Q: What does GGA-PBE give for AlGa$_2$P$_2$As (#156) (remark: doubtful)?
A: The average high-frequency dielectric constant is 10.55 and the directionally averaged long-wavelength refractive index is 3.248.

Q: What does r²SCAN give for spinel Rh$_2$CdO$_4$ (remark: doubtful)?
A: The average high-frequency dielectric constant is 7.730 and the directionally averaged long-wavelength refractive index is 2.780.

Task: estimate the r²SCAN result for NaCl-type calcium selenide.
Answer: average high-frequency dielectric constant 5.081, directionally averaged long-wavelength refractive index 2.254 and n$_e$ − n$_o$ 0.000
Experiment gives it an electronic permittivity of 5.04 (rock-salt) and a refractive index of 2.245 (at 656 nm).

Q: What does r2SCAN+D3(BJ) give for PdLi$_2$O$_2$ (#71) (under biaxial strain of +2% in the (100) plane)?
A: The average high-frequency dielectric constant is 4.804.

Task: estimate the GGA-PBEsol result for ZrSiC2 (R3m) (+3.6% biaxial strain in the (0001) plane) (remark: doubtful).
Answer: average high-frequency dielectric constant 13.71 and directionally averaged long-wavelength refractive index 3.702

Task: estimate the GGA-PBEsol result for cubic strontium stannate (+1% uniaxial strain parallel to [001]).
Answer: average high-frequency dielectric constant 4.565 and directionally averaged long-wavelength refractive index 2.137

Q: What does GGA-PBEsol give for defect chalcopyrite zinc indium selenide (under biaxial strain of +2.25% in the (001) plane) (remark: doubtful)?
A: The average high-frequency dielectric constant is 8.126 and the directionally averaged long-wavelength refractive index is 2.851.
When ZnIn2Se4 (I-4) is measured, the electronic permittivity is 6.84 (film, nanostructure, transmittance and reflectance).

Task: estimate the GGA-PBE result for anatase-type zirconium dioxide (-2.25% uniaxial strain parallel to [001]).
Answer: average high-frequency dielectric constant 4.428, directionally averaged long-wavelength refractive index 2.104 and n$_e$ − n$_o$ -0.045
Experiment gives unstrained ZrO2 (baddeleyite, P21/c) a size of the birefringence of 0.07 (single crystal, at 589 nm). Experiment gives unstrained ZrO2 (phase not stated) an electronic permittivity of 4.8 (from refractive index squared) and a refractive index of 2.15 (visible).